When monoclinic InPOF5 [C2/m, no. 12] is calculated with SevenNet-0 (machine-learned potential), the atomic volume is 15.2 A^3/atom.
We ran DFT-PBEsol on rhombohedral Al3Ni [R-3m, no. 166] (biaxially strained by -1.5% in the (0001) plane) and found that its atomic volume is 13.9 A^3/atom.
Experimentally, Au (Fm-3m) has a volume of 16.96 Å³/atom (diffraction). When fcc Au is calculated with SevenNet-l3i5 (machine-learned potential), the atomic volume is 18.1 A^3/atom.
As measured, Ni6BSi2 (P-62m) has a volume of 10.38 Å³/atom (diffraction). When hexagonal Ni6BSi2 [P-62m, no. 189] is calculated with MACE-MPA-0 (machine-learned potential), the atomic volume is 10.3 A^3/atom.
When Li2AgSb (F-43m) is measured, the volume is 17.83 Å³/atom (diffraction). We ran PET-MAD-S 1.6 (machine-learned potential) on Li2AgSb [F-43m] and found that its atomic volume is 18.1 A^3/atom.
When trigonal Bi2Se [P-3m1, no. 164] (+2.4% uniaxial strain parallel to [11-20]) is calculated with PBE+D3(BJ), the atomic volume is 30.5 A^3/atom.
In experiments on SiO2 (P3221), the volume is 12.55 Å³/atom (diffraction). When α-quartz SiO2 is calculated with non-SCC DFTB (tight binding), the atomic volume is 12.3 A^3/atom.
When trigonal Zr6CN5 [P-3m1, no. 164] is calculated with PET-MAD-S 1.6 (machine-learned potential), the atomic volume is 12.3 A^3/atom.
We ran DFT-PBEsol on monoclinic MoW2Ta [P2/m, no. 10] (+2% uniaxial strain parallel to [010]) and found that its atomic volume is 16.1 A^3/atom.
When CsTlCl3 [Fm-3m] (-1% uniaxial strain along [111]) is calculated with PET-OMAD-S (machine-learned potential), the atomic volume is 33.5 A^3/atom.
Measurements on NbKO3 (P4mm) find a volume of 12.98 Å³/atom (diffraction). When rhombohedral NbKO3 [R3m, no. 160] is calculated with DFT-PBE, the atomic volume is 13.5 A^3/atom.
When tetragonal Al7LaN8 [P4/mmm, no. 123] is calculated with PET-OMat-S (machine-learned potential), the atomic volume is 10.2 A^3/atom.
We ran vdW-DF-cx on rhombohedral Ca2P [R-3m, no. 166] and found that its atomic volume is 32.8 A^3/atom.
We ran DFT-PBE on ZrSi5C6 [P3m1] and found that its atomic volume is 11.4 A^3/atom.
When FeCoPd [Imm2] is calculated with DFT-PBEsol, the atomic volume is 12.3 A^3/atom.
Experimentally, CdI2 (P3m1) at ambient pressure has a volume of 35.47 Å³/atom (diffraction). We ran rev-vdW-DF2 on CdI2 [R-3m] (at 3 GPa) and found that its atomic volume is 32.2 A^3/atom.
We ran PET-OMat-S (machine-learned potential) on YRu2Si2 [I4/mmm] (at 8 GPa) and found that its atomic volume is 16.0 A^3/atom.
We ran DFT-PBEsol on trigonal TiGeSi2O8 [P3m1, no. 156] (at a pressure of 5 GPa) and found that its atomic volume is 18.9 A^3/atom.
Experiment gives PbSe (Fm-3m) at ambient pressure a volume of 28.71 Å³/atom (diffraction). When PbSe [Cmcm] (at 1 GPa) is calculated with rev-vdW-DF2, the atomic volume is 27.9 A^3/atom.
When cubic Hf2Gd2O7 [Fd-3m, no. 227] is calculated with PBE+U, the atomic volume is 13.5 A^3/atom.
When trigonal ordered Si0.25Ge0.75 [P3m1, no. 156] is calculated with GFN1-xTB (tight binding), the atomic volume is 23.7 A^3/atom.
We ran PET-OMAD-S (machine-learned potential) on tetragonal BiCuOTe [P4/nmm, no. 129] (+3% uniaxial strain parallel to [001]) and found that its atomic volume is 19.4 A^3/atom.
When hexagonal AlBN2 [P-6m2, no. 187] is calculated with PBE+D3, the atomic volume is 12.5 A^3/atom.
We ran DFT-PBEsol on tetragonal TiZrBa2O6 [P4/mmm, no. 123] (biaxially strained by +1% in the (110) plane) and found that its atomic volume is 13.8 A^3/atom.